First-principles data

formula  space group  case  theory  lattice parameter a [angstrom]  cell parameter along the c axis [angstrom]  theoretical density [g/cm^3]  mean NN distance [angstrom]  shortest Rh nearest-neighbour distance [angstrom]  d_max from Rh to its first coordination shell [angstrom]  experiment
KRhF6  R-3  at 20 GPa  r²SCAN  6.696  6.430  5.107  1.928  1.844  1.844  KRhF6 (R-3) at ambient pressure: a = 7.406, c = 7.271 Å (single crystal, 158 K, single-crystal XRD)